Q: What does r2SCAN+D3(BJ)-ATM give for BaLaHf₂O₅ (P4/mmm)?
A: The volume is 15.0 Å³/atom.

Q: What does PET-MAD-S 1.6 (machine-learned potential) give for ScRhAu2 (P4/mmm) (+1.5% uniaxial strain along [110])?
A: The volume is 16.7 Å³/atom.

When Ga2O3 (C2/m) is measured, the volume is 10.44 Å³/atom (273 K, diffraction).
Q: What does LDA give for gallia (R3m)?
A: The volume is 10.1 Å³/atom.

Task: estimate the PBEsol result for MoNi₅ (P6̄2m).
Answer: volume 11.1 Å³/atom

Q: What does Hartree-Fock+SOC give for HgZnSn2Sb4 (I-4) (at 4.5 GPa)?
A: The volume is 32.1 Å³/atom.

Task: estimate the LDA result for ordered PbS₀.₇₅Te₀.₂₅ (C2/m).
Answer: volume 26.2 Å³/atom

Q: What does r2SCAN give for ScMo₅ (P4/mmm)?
A: The volume is 16.4 Å³/atom.

Q: What does PET-OMAD-S (machine-learned potential) give for Sc₂SbTe (P4/mmm)?
A: The volume is 24.4 Å³/atom.

Task: estimate the optB88-vdW result for W₂Mo₂Ir₃Pt (Cmm2).
Answer: volume 15.2 Å³/atom

Measurements on unstrained ScCuO2 (R-3m) find a volume of 12.75 Å³/atom (diffraction).
Task: estimate the r2SCAN result for delafossite ScCuO₂ (R3̄m) (-2.4% uniaxial deformation along [11̄00]).
Answer: volume 12.5 Å³/atom

In experiments on unstrained InS (Pnnm), the volume is 23.29 Å³/atom (diffraction).
Q: What does N12 give for indium(II) sulfide (Pnnm) (biaxial ε∥ = +1%, (100) plane)?
A: The volume is 24.7 Å³/atom.

Experiment gives SrF2 (Fm-3m) a volume of 16.26 Å³/atom (diffraction).
Task: estimate the r2SCAN result for fluorite-type strontium difluoride.
Answer: volume 16.2 Å³/atom

Q: What does HSE06 give for TaAgZn2 (P4mm)?
A: The volume is 16.0 Å³/atom.

Q: What does MACE-MPA-0 (machine-learned potential) give for ordered Sr₀.₅Ca₀.₅O (I4₁/amd) (+1.5% uniaxial deformation along [110])?
A: The volume is 16.0 Å³/atom.

Task: estimate the PBEsol result for MgYLu₂O (P4/mmm).
Answer: volume 20.7 Å³/atom

In experiments on VRu (P4/mmm), the volume is 13.54 Å³/atom (diffraction).
Task: estimate the LDA result for VRu (P4/mmm).
Answer: volume 12.8 Å³/atom

Q: What does HSE06 give for Ag₂ZnSiSSe₃ (Cm) (biaxial ε∥ = -1.6%, (100) plane)?
A: The volume is 23.1 Å³/atom.

Task: estimate the LDA result for Cs₂Li₄Br₅Cl (I4̄2m).
Answer: volume 26.6 Å³/atom

Q: What does LDA give for ordered In₀.₅Al₀.₅P (P3m1)?
A: The volume is 22.2 Å³/atom.

Q: What does PET-OMat-S (machine-learned potential) give for HfNi₂Cu₃ (Cmmm)?
A: The volume is 13.3 Å³/atom.

In the lab, AlN (P63mc) shows a volume of 10.43 Å³/atom (diffraction).
Q: What does PBEsol give for rock-salt aluminium nitride?
A: The volume is 8.3 Å³/atom.

Task: estimate the PET-OMAD-S (machine-learned potential) result for Zr2InAlC (P4/mmm).
Answer: volume 16.9 Å³/atom

Task: estimate the PBEsol result for Al₃PAs₂ (P3m1) (-1% uniaxial deformation along [11̄00]).
Answer: volume 22.0 Å³/atom

In experiments on unstrained SiC (24-layer polytype, R3m), the volume is 10.37 Å³/atom (diffraction).
Q: What does HSEsol give for SiC (P3m1) (+1.5% biaxial strain in the (11-20) plane)?
A: The volume is 10.4 Å³/atom.